PbFBr in P4/nmm | PBEsol | mean atomic volume: 21.6 Å3/atom; vs experiment: volume 22.10 Å³/atom (diffraction)
HfZr$_5$N$_6$ in P2/m, No. 10 | PBEsol | lowest zone-centre optic mode frequency (negative when imaginary): 125.1 cm-1
CrPS$_4$ in C2/m, No. 12 | rVV10 | largest atomic spin magnetic moment: 2.593 μ_B; vs experiment: ordered moment 2.8 μB (for Cr, 3 K, neutron powder diffraction)
Ge$_2$SiC in P-4m2, No. 115, biaxially strained by -1% in the (001) plane | PET-MAD-S 1.6 (machine-learned potential) | strain-induced change in total energy: 1.788 meV per atom | average of the two in-plane principal stresses (tension taken as positive): -1.803 GPa